Simulation summary

According to DFT-r2SCAN, RbKS (Pnma) has a volume of 32.5 A^3/atom.
According to DFT-PBEsol, Ce₅Si₃ (I4/mcm, No. 140) has a density of states N(E) averaged over approximately EF ± 0.4 eV of 3.271 states/eV per atom, a spin polarisation of the electronic states near the Fermi level of 34.93 % and a max. atomic spin moment ms of 0.571 μB.
According to DFT-r2SCAN, a neutral Si-on-Rh antisite in SrRh2SiAs (I4mm) (25-atom cell) has a density of states N(E) averaged over approximately EF ± 0.4 eV of 0.431 states/eV per atom.
According to SG4, Li substituting for Zn in Ag5ZnSb (P4/mmm) (1 in 4) has a density of states N(E) averaged over approximately EF ± 0.4 eV of 0.357 states/eV per atom.
At the DFT-r2SCAN level, a neutral silicon vacancy defect (VSi) (6-fold site) in Nb₁₀Si₇ (P-31m, No. 162) (34-atom cell, Nb-rich) shows an E_f of -0.13 eV.
According to r²SCAN-L, a 2D sheet of SrMg₂I₆ has an IP of 6.64 eV.
At the PET-OMat-S (machine-learned potential) level, the (101) surface of Ti2VGe2 (P4/mbm) (7.7 Å film) shows a specific surface energy of 1.98 J/m2.
At the DFT-r2SCAN level, TbGa₂ (P6/mmm, No. 191) shows a volume of 21.0 A^3/atom. In the lab, TbGa2 (P6/mmm) shows a volume of 20.25 Å³/atom (diffraction).
At the DFT-r2SCAN level, Zr5TaIr2 (P-4m2) shows a volume of 19.2 A^3/atom.
According to r²SCAN+rVV10, ZrMoTiSe₃Te₃ (Cm, No. 8) (remark: doubtful: the cell and its end members may not have kept one structure) has a ΔH_mix relative to Mo₂TiSe₃Te₃ (Cm) and Zr₂TiSe₃Te₃ (Cm) of 96.83 meV atom⁻¹.
According to SCAN+rVV10, a (10-10) slab of kotulskite (palladium monotelluride) (P6₃/mmc, No. 194) (10.8 Å film) has a density of states N(E) averaged over approximately EF ± 0.2 eV of 0.444 states/eV per atom.
According to DFT (LDA), the (10-10) Y₆MnAs₂ surface (P-62m, No. 189) (20.2 Å film) has a net magnetization of 0.04 μB/atom.